Calculated properties

We ran LDA on Ti2ZrS2Se4 (C2/m) and found that its density of states within about 0.2 eV of the Fermi energy is 0.211 states/eV per atom.

We ran TM on Sr2Cu (Fm-3m) (on the lattice of Sr2Rh) (remark: doubtful: the average over energy may be far from the value at the Fermi level itself, and can even change the other way) and found that its density of states within about 0.2 eV of the Fermi energy is 1.054 states/eV per atom.

When YCuAl (P-62m) is calculated with rev-vdW-DF2, the density of states within about 0.2 eV of the Fermi energy is 0.522 states/eV per atom.

We ran r²SCAN-L on face-centered cubic palladium (-0.8% uniaxial strain parallel to [111]) and found that its density of states within about 0.2 eV of the Fermi energy is 2.293 states/eV per atom, its Fermi-surface average of vF is 2.754 10⁵ m/s, its unscreened plasma energy averaged over polarisation directions is 7.029 eV, its bare in-plane plasma frequency ωp,ab is 6.952 eV, its Drude plasma energy ħω_p along the c axis is 7.180 eV and its mean ρ0 × λ over crystal directions is 4.533 10⁻¹⁶ Ω m². In the lab, unstrained Pd (Fm-3m) shows a plasma energy of 5.46 eV (Drude fit by eye to infrared optical constants) and a plasma energy of 6.5 eV (crystalline, Drude fit).

We ran PBEsol on TlInSe2 (R3m) and found that its density of states within about 0.2 eV of the Fermi energy is 0.209 states/eV per atom, its Fermi-surface average of vF is 5.987 10⁵ m/s, its elastic constant C11 is 79.16 GPa, its elastic constant C12 is 34.21 GPa, its elastic constant C13 is 28.72 GPa and its elastic constant C33 is 73.84 GPa.

We ran HSE12s on Hf3PbC (Cmcm) and found that its density of states within about 0.2 eV of the Fermi energy is 0.361 states/eV per atom.

We ran TM on AgTiMg4 (P4/mmm) and found that its density of states within about 0.2 eV of the Fermi energy is 0.624 states/eV per atom.

When C15 Ir2Lu is calculated with r2SCAN, the density of states within about 0.2 eV of the Fermi energy is 0.615 states/eV per atom, the unscreened plasma energy averaged over polarisation directions is 2.748 eV and the mean ρ0 × λ over crystal directions is 21.39 10⁻¹⁶ Ω m².

When AuSnSb (P3m1) is calculated with PBEsol, the density of states within about 0.2 eV of the Fermi energy is 0.442 states/eV per atom, the Fermi-surface average of vF is 11.11 10⁵ m/s, the Voigt–Reuss–Hill shear modulus is 18.29 GPa, the Young's modulus (Voigt–Reuss–Hill average) is 50.17 GPa, the elastic constant C11 is 82.78 GPa and the elastic constant C12 is 48.40 GPa.

When AlAg (Pm) is calculated with r2SCAN, the density of states within about 0.2 eV of the Fermi energy is 0.270 states/eV per atom.

When AgCuAl2 (I-4m2) is calculated with HSE06, the density of states within about 0.2 eV of the Fermi energy is 0.309 states/eV per atom and the Fermi-surface average of vF is 10.25 10⁵ m/s.

When Ba2Mg3Zn (R-3m) is calculated with HSEsol, the density of states within about 0.2 eV of the Fermi energy is 0.938 states/eV per atom.

We ran optB86b-vdW on Mo4Se3 (R-3m) and found that its density of states within about 0.2 eV of the Fermi energy is 0.555 states/eV per atom.

We ran r2SCAN on Au2CuSiTe4 (I-4) and found that its density of states within about 0.2 eV of the Fermi energy is 0.532 states/eV per atom.

When PdRu2Hf3 (P4/mmm) is calculated with LDA, the density of states within about 0.2 eV of the Fermi energy is 0.598 states/eV per atom.

When LiTa2 (P21/m) is calculated with rev-vdW-DF2, the density of states within about 0.2 eV of the Fermi energy is 1.067 states/eV per atom.